Calculated properties

According to HSE06+D3, Pt2SnSSe5 in P3m1 (-1.2% biaxial strain in the (0001) plane) has a lattice constant a of 3.663 Å, a lattice constant c of 17.19 Å, a density of 7.779 g/cm³, a mean distance to the nearest neighbour of 2.527 Å, a shortest distance from Se to its first shell of neighbours of 2.474 Å and a longest distance from Se to its first shell of neighbours of 2.663 Å.

At the r2SCAN meta-GGA level, Ti3Pd2PtIn3 in P-62m shows a lattice constant a of 7.632 Å, a lattice constant c of 3.137 Å, a density of 9.401 g/cm³, a mean distance to the nearest neighbour of 2.765 Å, a shortest distance from Pd to its first shell of neighbours of 2.712 Å and a longest distance from Pd to its first shell of neighbours of 3.137 Å.

According to r2SCAN meta-GGA, In4B3P7 in Imm2 (at 12 GPa) has a lattice constant a of 3.507 Å, a lattice constant b of 24.84 Å, a lattice constant c of 5.415 Å, a density of 4.988 g/cm³, a mean distance to the nearest neighbour of 2.102 Å and a shortest distance from P to its first shell of neighbours of 1.935 Å.

At the r2SCAN meta-GGA level, L12 Ni3Si shows a lattice constant a of 3.465 Å, a density of 8.153 g/cm³ and a mean distance to the nearest neighbour of 2.450 Å. As measured, it has a = 3.507 Å (Cu3Au type) and a density of 7.905 g/cm³ (Cu3Au type).

At the r2SCAN+D3(BJ) level, VTe2 in R3m (at 0.5 GPa) shows a lattice constant a of 3.609 Å, a lattice constant c of 20.21 Å, a density of 6.691 g/cm³ and a mean distance to the nearest neighbour of 2.701 Å.

According to r2SCAN meta-GGA, Ru2ScKO6 in P4/mmm has a lattice constant a of 3.935 Å, a lattice constant c of 7.432 Å, a density of 5.513 g/cm³, a mean distance to the nearest neighbour of 2.069 Å, a shortest distance from K to its first shell of neighbours of 2.783 Å and a longest distance from K to its first shell of neighbours of 2.964 Å.

According to r2SCAN meta-GGA, Nb2TaTi3GeSi2 in Amm2 has a lattice constant a of 3.553 Å, a lattice constant b of 11.83 Å, a lattice constant c of 6.850 Å, a density of 7.374 g/cm³ and a mean distance to the nearest neighbour of 2.589 Å.

According to r2SCAN+D3(BJ), ZrHf3S5Te3 in P3m1 has a lattice constant a of 3.743 Å, a lattice constant c of 25.02 Å, a density of 6.398 g/cm³, a mean distance to the nearest neighbour of 2.627 Å, a shortest distance from S to its first shell of neighbours of 2.523 Å and a longest distance from S to its first shell of neighbours of 2.565 Å.

According to HSE06 hybrid DFT, HgMgGe2P4 in I-4 has a lattice constant a of 5.728 Å, a lattice constant c of 10.77 Å, a density of 4.643 g/cm³, a mean distance to the nearest neighbour of 2.383 Å, a shortest distance from P to its first shell of neighbours of 2.330 Å and a longest distance from P to its first shell of neighbours of 2.561 Å.

According to r2SCAN meta-GGA, RhCoNb6 in Pm-3 has a lattice constant a of 5.103 Å, a density of 8.990 g/cm³ and a mean distance to the nearest neighbour of 2.614 Å.

According to r2SCAN meta-GGA, Pd2V in Immm (-1% biaxial strain in the (010) plane) has a lattice constant a of 2.693 Å, a lattice constant b of 3.823 Å, a lattice constant c of 8.173 Å, a density of 10.41 g/cm³, a mean distance to the nearest neighbour of 2.677 Å and a shortest distance from Pd to its first shell of neighbours of 2.669 Å. As measured, Pd2V (Immm) has a = 2.75, b = 3.751, c = 8.25 Å (diffraction, on the paper's own axes).

According to rVV10, urea phase IV (CH4N2O) has a lattice constant a of 4.122 Å, a lattice constant b of 6.898 Å, a lattice constant c of 4.718 Å, a density of 1.487 g/cm³, a mean distance to the nearest neighbour of 1.084 Å and a shortest distance from O to its first shell of neighbours of 1.273 Å.